MACE-MPA-0 (machine-learned potential) gives Zn2SeO [P-4m2] an atomic volume of 17.1 Å3/atom. MACE-MPA-0 (machine-learned potential) gives SnSi3O8 [Immm] (-1.5% axial strain in the [100] direction) an atomic volume of 9.2 Å3/atom. DFT-PBEsol gives NbGe [Immm] (-1.5% uniaxial strain along [100]) an atomic volume of 17.1 Å3/atom. PET-MAD-S 1.6 (machine-learned potential) gives Sn4Ge2Se3Te3 [P2/m] (+1% biaxial strain in the (001) plane) an atomic volume of 28.3 Å3/atom. hybrid DFT (HSE06) gives WIn6O12 [R-3] (under biaxial strain of -0.75% in the (11-20) plane) an atomic volume of 12.2 Å3/atom. In experiments on unstrained WIn6O12 (R-3), the volume is 12.19 Å³/atom (diffraction). PET-OMat-S (machine-learned potential) predicts that Pb3GeS2Se2 [Cmmm] has an atomic volume of 26.8 Å3/atom. MACE-MPA-0 (machine-learned potential) gives CrCs4SiBr12 [R-3m] an atomic volume of 37.5 Å3/atom. AM05 predicts that Cd2STe [Pmc2_1] has an atomic volume of 29.7 Å3/atom.